Calculated properties

With r²SCAN+rVV10, we obtain for hexagonal KNbS2 (space group P6_3/mmc, no. 194) a volume of 19.8 Å³/atom. Measurements on it find a volume of 19.65 Å³/atom (diffraction).
With r²SCAN, we obtain for LiSc3As2TeS (space group R3m) a volume of 21.1 Å³/atom.